Simulation summary

With PET-OMat-S (machine-learned potential), we obtain for stannite-type Cu₂ZnGeTe₄ an atomic volume of 28.0 Å³ per atom.

With PBEsol, we obtain for SnGeTi₂O₈ (space group Pmmm) (+1.6% uniaxial strain along [001]) a lattice parameter along the a axis of 2.968 Å, a b-axis length of 6.538 Å, a lattice parameter c of 6.640 Å, a calculated density of 5.349 g cm⁻³, a mean nearest-neighbor separation of 1.947 Å and a shortest Ge nearest-neighbour distance of 1.916 Å.

With r2SCAN, we obtain for a sheet of Ti₂S₃Se a valence band maximum below the vacuum level of 6.51 eV.

With PBE, we obtain for the niobium tungsten tin selenide NbWSn₂Se₈ (space group P3m1) (at 6 GPa) a theoretical band-gap energy of 0.00 eV.

With PBEsol, we obtain for Cd₄TeS₃ (space group P-43m) (+0.8% uniaxial strain along [111]) (remark: without LO-TO splitting) an ω_max(Γ) of 265 cm⁻¹.

Calculations on MnFe2NiB2 (space group Fmm2) (+5.4% shear strain between [100] and [010]) with LDA yield a net spin moment of 0.98 μ_B/atom.

Calculations on In₂AlAsSb₂ (space group P3m1) (+2% biaxial strain in the (0001) plane) with r2SCAN+rVV10 yield an atomic volume of 31.6 Å³ per atom.

With PBE+U, we obtain for the manganese zinc cobalt oxide MnZnCo₄O₈ (space group F-43m) an atomic volume of 9.9 Å³ per atom.

With PBEsol, we obtain for PbSn intermetallic (space group Pmma) an average DOS within approximately ±0.2 eV of the Fermi level of 0.187 states/eV per atom and an avg. Fermi velocity vF of 6.511 10⁵ m/s.

Calculations on SnGe (space group P63/mmc) with vdW-DF-C09 yield a lowest zone-center optical phonon frequency (negative if imaginary) of 69.48 cm⁻¹.

With PET-OMat-S (machine-learned potential), we obtain for chalcopyrite AgInSe2 (space group I-42d) (-2% biaxial strain in the (001) plane) a lowest zone-center optical phonon frequency (negative if imaginary) of 25.55 cm⁻¹.

Calculations on W₃NbS₅Se₃ (space group P3m1) with rev-vdW-DF2 yield an enthalpy of formation of -0.86 eV per atom.

Calculations on ZrCrP (space group Pnma) with PBE yield an atomic volume of 15.0 Å³ per atom.

Calculations on a sheet of tin sulfide SnS₂ with SevenNet-l3i5 (machine-learned potential) yield a mean 2D Young's modulus of 55.41 N/m.

With SevenNet-l3i5 (machine-learned potential), we obtain for the tantalum niobium carbide TaNbC₂ (space group P-3m1) an atomic volume of 12.0 Å³ per atom.

Calculations on TlInP2 (space group R3m) (+1% biaxial strain in the (11-20) plane) with MACE-MPA-0+D3(BJ) (machine-learned potential) yield a lowest zone-center optical phonon frequency (negative if imaginary) of 43.02 cm⁻¹.

With PET-OMat-S (machine-learned potential), we obtain for MgSc₄CdAl₂ intermetallic (space group R-3m) (-1% biaxial strain in the (10-10) plane) a ΔE vs. the undeformed cell of 1.780 meV atom⁻¹ and a mean in-plane normal stress in the tension-positive convention of -1.386 GPa.

With rev-vdW-DF2, we obtain for GaAlPSb (space group Pmm2) an enthalpy of formation of -0.27 eV per atom.

With PBEsol, we obtain for CdGeN₂ (space group R3m) (at 12 GPa) an atomic volume of 12.4 Å³ per atom.

With PBEsol, we obtain for the manganese zinc aluminum telluride MnZnAl₄Te₈ (space group C2) (+1% biaxial strain in the (001) plane) a net spin moment of 0.36 μ_B/atom.

With rev-vdW-DF2, we obtain for Sn₃GeO₄ (space group Cm) (at 4 GPa) a longest center-to-vertex distance in the Ge coordination polyhedron of 1.947 Å and a volumetric strain of -9.866 %.

Calculations on a sheet of nickel iodide NiI₂ with HSE06 yield a valence band maximum below the vacuum level of 6.40 eV.

With r2SCAN, we obtain for Al₆PAs₅ (space group Pm) (-4.5% biaxial strain in the (001) plane, other dimensions held) a mean nearest-neighbor separation of 2.354 Å, a shortest Al nearest-neighbour distance of 2.315 Å and a longest center-to-vertex distance in the Al coordination polyhedron of 2.408 Å.

Calculations on the aluminum bismuth iron oxide AlBiFe₂O₆ (space group R3) (-1.5% uniaxial strain along [0001]) with PET-OMat-S (machine-learned potential) yield a ΔE vs. the undeformed cell of 1.331 meV atom⁻¹ and a uniaxial stress (+ tensile, − compressive) of -2.510 GPa.

Calculations on RuPdNi₂Si₂Ge₂ (space group Pm) with PET-OMat-S (machine-learned potential) (remark: without LO-TO splitting) yield an ω_max(Γ) of 379 cm⁻¹.

With PET-OMat-S (machine-learned potential), we obtain for ScAg₂ intermetallic (space group I4/mmm) (remark: without LO-TO splitting) an ω_max(Γ) of 203 cm⁻¹.

With r2SCAN, we obtain for TiSiGeNbO₈ (space group I-4m2) a calculated density of 4.801 g cm⁻³, a mean nearest-neighbor separation of 1.745 Å, a lattice parameter along the a axis of 6.526 Å, a lattice parameter c of 6.001 Å and an average Ti-site bond length (8 nearest neighbors) of 2.158 Å.

With PBE, we obtain for Ti₅MnBi₂ intermetallic (space group I4/mcm) an atomic volume of 18.9 Å³ per atom.

With PBE, we obtain for W2Mo3 (space group C2/m) (-0.75% uniaxial strain along [100]) an average DOS within approximately ±0.2 eV of the Fermi level of 0.542 states/eV per atom.

Calculations on the titanium niobium molybdenum nitride TiNb₂MoN₄ (space group P3m1) (+1% biaxial strain in the (11-20) plane) with r2SCAN yield an atomic volume of 10.5 Å³ per atom.

In the lab, SiC (P3m1) shows a volume of 10.34 Å³/atom (diffraction). With rev-vdW-DF2, we obtain for SiC (space group R3m) an atomic volume of 15.0 Å³ per atom.

With SevenNet-0+D3(BJ) (machine-learned potential), we obtain for MoSeS (space group C2/m) (+1% biaxial strain in the (100) plane) a ΔE vs. the undeformed cell of 2.604 meV atom⁻¹ and a mean in-plane normal stress in the tension-positive convention of 2.179 GPa.